Calculated properties

CaFe4Au3O12 in Im-3, pH: 7 by a Pourbaix diagram (r2SCAN, with tabulated energies of ions and oxides) -> ΔG_pbx (pH 7, 1.6 V) 0.02 eV atom⁻¹, proportion of atoms other than O and H forming aqueous or gaseous species at 1.6 V and pH 7 50 %, volume of oxygen-bearing solid decomposition products relative to the original volume at 1.6 V and pH 7 0.5